Computed values

HSE06 gives tetragonal BaTiO3 (space group P4mm) a calculated smallest direct gap of 3.714 eV. Experimentally, it has a smallest direct gap of 3.13 eV (tetragonal, single crystal, 298 K, from k^2 extrapolation, optical absorption edge).

PBEsol predicts that Li2CdSiTe4 (space group I-4, #82) (under +2.25% shear between [100] and [001]) (remark: doubtful) has a mean electron effective mass of 0.59 m_e.

HSE06@PBE predicts that Li2SbNbS6 (space group R3) has a calculated band gap of 0.70 eV.

MACE-MPA-0 (machine-learned potential) gives Ti2Ru2AsP (space group P-6, #174) a lowest optical phonon at the zone centre (negative if imaginary) of 65.42 cm⁻¹.

Stillinger-Weber (force field) gives Cd2ZnS2Se (space group Imm2, #44) (-2.4% biaxial strain in (010), no Poisson relaxation) an energy relative to the unstrained cell of 14.55 meV/atom and a mean in-plane stress, positive in tension of -4.170 GPa.

GFN1-xTB (tight binding) predicts that gallium arsenide (space group P63/mmc, #194) (P = 1.5 GPa) has a volume of 26.3 Å³/atom. As measured, GaAs (F-43m) at ambient pressure has a volume of 22.59 Å³/atom (diffraction).

HSE06 gives SnSi2GeO8 (space group C2, #5) (uniaxially strained by +3.6% along [010], zero transverse strain) a calculated smallest direct gap of 5.311 eV.

HSE06@PBE predicts that LuGaO3 (space group P63/mmc, #194) (cell parameters taken from LuAlO3) has a calculated band gap of 4.76 eV.

PBE gives Ga3Al3As5Sb (space group Cm, #8) ((001) in-plane biaxial strain of +1%) a mean electron effective mass of 0.04 m_e.

PBE+U gives Gd3Ag2Al7 (space group R-3m) a volume of 19.9 Å³/atom. When it is measured, the volume is 19.67 Å³/atom (diffraction).

PBEsol predicts that AuSbTeSe (space group R3m) has a formation energy of -0.06 eV/atom.

WC gives WGeSi (space group Cmcm, #63) (remark: doubtful) a density of states within about 0.2 eV of the Fermi level of 0.161 states/eV per atom.

Stillinger-Weber (force field) gives HgZnSSe (space group P3m1, #156) a volume of 23.8 Å³/atom.

HSE06@PBE gives CdZn3S2Te2 (space group P-4m2, #115) ((001) in-plane biaxial strain of -0.8%) a calculated smallest direct gap of 1.551 eV.

PBEsol gives a 2D sheet of cadmium iodide a calculated smallest direct gap of 2.758 eV.

PET-OMAD-S (machine-learned potential) predicts that Sn6SSe2Te3 (space group C2/m, #12) has a formation energy of -0.36 eV/atom.